- LiIn2SbO6 (No. 146): r2SCAN meta-GGA crystallographic density Dx 6.36 g/cc, cohesion energy 4.41 eV/atom
- MgTi2CN2 (P63/mmc): r2SCAN meta-GGA B0 226 GPa
- Eu2SnCl6 (No. 71): r2SCAN+rVV10 ¹¹⁹Sn quadrupole splitting 0.02 mm/s
- chromium diphosphide (CrP2) (No. 36): PBEsol, harmonic PBEsol frequency of the lowest zone-center optical mode (imaginary given as negative) 241 1/cm, highest zone-centre vibrational frequency in PBEsol neglecting LO–TO splitting 539 1/cm, lowest phonon frequency at cell-doubling q-points (PBEsol, negative if imaginary) 142 1/cm, most negative phonon frequency (PBEsol, 0 if no imaginary modes) 0 1/cm, maximum phonon frequency (PBEsol) 549 1/cm, centroid of the PBEsol phonon density of states 329 1/cm
- CsAgF6 (No. 148): HSE06 hybrid DFT computed direct band gap 3.75 eV
- half-Heusler LiGaSn: r2SCAN meta-GGA mean atomic volume 21.1 Å^3/atom
- MgPt2Ga (No. 225): r2SCAN meta-GGA mean atomic volume 15.0 Å^3/atom
- α-HgI2 (P42/nmc): DD-RSH-CAM with spin-orbit coupling computed DD-RSH-CAM direct–fundamental gap difference Eg,dir − Eg 0.00 eV
- NaCu2S2 (No. 166): r2SCAN meta-GGA mean atomic volume 18.0 Å^3/atom
- KIrTe2 (P-3m1): GLLB-SC computed Eg (GLLB-SC) 1.53 eV
- NaLiPd2 (No. 187): phonons alone in PBEsol, at 300 K 300 K mean free path of conduction electrons 32.9 nm
- half-Heusler TaIrGe: r2SCAN meta-GGA crystallographic density Dx 13.82 g/cc, formation energy with respect to competing phases -194 meV per atom, cohesion energy 6.99 eV/atom
- LiN (No. 127): r2SCAN meta-GGA ΔHf -0.38 eV/atom
- Mg3In2O6 (No. 12): HSE06 hybrid DFT mean atomic volume 11.3 Å^3/atom
- RbNaBi2 (No. 123): r2SCAN+rVV10 crystallographic density Dx 6.94 g/cc, formation energy with respect to competing phases 55 meV per atom, cohesion energy 2.14 eV/atom, DOS(EF) 0.34 per eV per atom
- bismuth selenoiodide (BiSeI) (No. 62): HSE06 hybrid DFT computed direct band gap 2.20 eV [expt.: BiSeI (Pnma): smallest direct gap = 1.39 eV (film, room-temperature photoluminescence peak)]